## Co2PtNi intermetallic (space group P4/mmm, tetragonal)
RPBE results
elastic stiffness constant C12: 180.7 GPa
elastic stiffness constant C13: 144.6 GPa
elastic stiffness constant C33: 282.9 GPa
elastic stiffness constant C44: 131.8 GPa
largest local spin magnetic moment μ_spin: 1.847 μB
Poisson's ratio from the Hill-averaged bulk and shear moduli: 0.287

## iron antimonide Fe3Sb (space group Pm-3m, cubic)
PBEsol results
elastic stiffness constant C12: 114.5 GPa
elastic stiffness constant C44: 73.90 GPa
largest local spin magnetic moment μ_spin: 2.347 μB
Poisson's ratio from the Hill-averaged bulk and shear moduli: 0.342
longitudinal wave velocity of the polycrystalline aggregate: 4.592 km/s
speed of sound (shear waves, polycrystal): 2.251 km/s

## CsCl-type TiZn
PBEsol results
elastic stiffness constant C12: 120.8 GPa
elastic stiffness constant C44: 109.1 GPa

## Fe3Li intermetallic (space group Pm-3m, cubic)
PBEsol results
elastic stiffness constant C12: 133.7 GPa
elastic stiffness constant C44: 119.6 GPa
largest local spin magnetic moment μ_spin: 1.935 μB
Poisson's ratio from the Hill-averaged bulk and shear moduli: 0.320

## fcc cobalt
PBE results
elastic stiffness constant C12: 175.6 GPa
elastic stiffness constant C44: 145.7 GPa
largest local spin magnetic moment μ_spin: 1.639 μB
Poisson's ratio from the Hill-averaged bulk and shear moduli: 0.296
longitudinal wave velocity of the polycrystalline aggregate: 6.234 km/s
speed of sound (shear waves, polycrystal): 3.356 km/s
expt.: C12 160 GPa (298 K), C44 92 GPa (298 K), Poisson's ratio 0.337 (β (fcc), 298 K); Co (P63/mmc): transverse speed of sound 3.04 km/s (polycrystal); Co (cubic close-packed (fcc), nanocrystalline, Fm-3m): ordered moment 1.8 μB (film, 21.6 nm, for Co, 300 K, SQUID magnetometry); Co (hcp, P63/mmc): longitudinal speed of sound 5798 m/s, or 5.798 km/s (polycrystal)

## nickel (Ni)
PBEsol results
elastic stiffness constant C12: 182.8 GPa
elastic stiffness constant C44: 147.2 GPa
largest local spin magnetic moment μ_spin: 0.657 μB
Poisson's ratio from the Hill-averaged bulk and shear moduli: 0.297
longitudinal wave velocity of the polycrystalline aggregate: 6.271 km/s
speed of sound (shear waves, polycrystal): 3.372 km/s
expt.: C12 147.3 GPa (cubic, single crystal, 298 K), C44 118 GPa (fcc, single crystal, 298 K), ordered moment 0.62 μB (for Ni, neutron scattering), Poisson's ratio 0.3 (fcc), longitudinal speed of sound 5.6 km/s (approximate), transverse speed of sound 3105 m/s (fcc, polycrystal)

## ferrite (iron)
PBE results
elastic stiffness constant C12: 152.1 GPa
elastic stiffness constant C44: 97.56 GPa
largest local spin magnetic moment μ_spin: 2.162 μB
Poisson's ratio from the Hill-averaged bulk and shear moduli: 0.313
longitudinal wave velocity of the polycrystalline aggregate: 6.139 km/s
speed of sound (shear waves, polycrystal): 3.201 km/s
expt.: C12 140 GPa (α, 298 K), C44 116 GPa (α (ferrite), single crystal), ordered moment 2.175 μB (α, for Fe, 300 K, spin moment), Poisson's ratio 0.28 (welded), longitudinal speed of sound 5.85 km/s (polycrystal, 293 K), transverse speed of sound 3220 m/s, or 3.22 km/s

## FeCo3 intermetallic (space group Pm-3m, cubic)
r2SCAN results
elastic stiffness constant C12: 184.6 GPa
elastic stiffness constant C44: 134.4 GPa
largest local spin magnetic moment μ_spin: 2.871 μB
Poisson's ratio from the Hill-averaged bulk and shear moduli: 0.346
longitudinal wave velocity of the polycrystalline aggregate: 5.784 km/s
speed of sound (shear waves, polycrystal): 2.806 km/s